Computed values

Task: estimate the LDA result for In8P5As3 (Pm, no. 6).
Answer: mean atomic volume 25.9 Å^3/atom

Q: What does PET-OMat-S (machine-learned potential) give for HfZr3O8 (Amm2) (-1% biaxial strain in the (010) plane)?
A: The mean atomic volume is 11.3 Å^3/atom.

Task: estimate the PBEsol+D3(BJ) result for Cs3ClBr2 (P-6m2).
Answer: mean atomic volume 41.9 Å^3/atom

Q: What does PBEsol give for SnTi2Pb3O9 (P4mm, no. 99)?
A: The mean atomic volume is 12.9 Å^3/atom.

Task: estimate the PBE+U result for InCoF4 (P21/c).
Answer: mean atomic volume 14.3 Å^3/atom

Q: What does SevenNet-l3i5 (machine-learned potential) give for AlGaIn2O6 (P-6m2, no. 187) (at 3 GPa)?
A: The mean atomic volume is 11.4 Å^3/atom.

Q: What does SevenNet-l3i5 (machine-learned potential) give for InBNSb (R3m, no. 160) (-1.5% uniaxial strain along [11-20])?
A: The mean atomic volume is 18.3 Å^3/atom.

Task: estimate the SevenNet-0 (machine-learned potential) result for Sr2CrSnO6 (Fm-3m).
Answer: mean atomic volume 12.8 Å^3/atom

Q: What does PBEsol+D3(BJ) give for tin(II) oxide (SnO) (Pmn21, no. 31) (+0.5% uniaxial strain along [001]) (remark: doubtful: it relaxed to a cell whose proportions differ from the given one's by over 8%)?
A: The mean atomic volume is 16.4 Å^3/atom.
In experiments on unstrained SnO (P4/nmm), the volume is 17.46 Å³/atom (diffraction).

Q: What does MACE-MPA-0 (machine-learned potential) give for ZnCoO3 (R-3, no. 148) (-0.5% uniaxial strain along [0001])?
A: The mean atomic volume is 9.7 Å^3/atom.

Task: estimate the EAM (force field) result for NiCoFe2 (P4/mmm, no. 123) (+1% uniaxial strain along [001]) (remark: doubtful: it relaxed to a cell whose proportions differ from the given one's by over 8%).
Answer: mean atomic volume 11.5 Å^3/atom

Q: What does PBEsol give for SnGe3 (P63mc, no. 186) (-0.5% biaxial strain in the (0001) plane)?
A: The mean atomic volume is 25.5 Å^3/atom.

Task: estimate the PET-OMAD-S (machine-learned potential) result for InGaSb2 (Cm) (-2.4% biaxial strain in the (100) plane).
Answer: mean atomic volume 30.4 Å^3/atom

Q: What does PBEsol give for Nb2LiNaS6 (R32, no. 155)?
A: The mean atomic volume is 19.8 Å^3/atom.

Task: estimate the PET-OMAD-S (machine-learned potential) result for La5Sb3 (P63/mcm).
Answer: mean atomic volume 31.8 Å^3/atom

Q: What does PBEsol give for antiperovskite MgCNi3 (-1.6% biaxial strain in the (001) plane)?
A: The mean atomic volume is 10.5 Å^3/atom.